| Formula | Space group | Case | Method | Calculated smallest direct gap [eV] | expt. |
|---|---|---|---|---|---|
| SnCl2 | C2/m | +1.2% biaxial strain in the (100) plane | r2SCAN+rVV10 | 2.676 | unstrained SnCl2 (Pnma): band gap = 3.9 eV (300 K, diffuse reflectance) |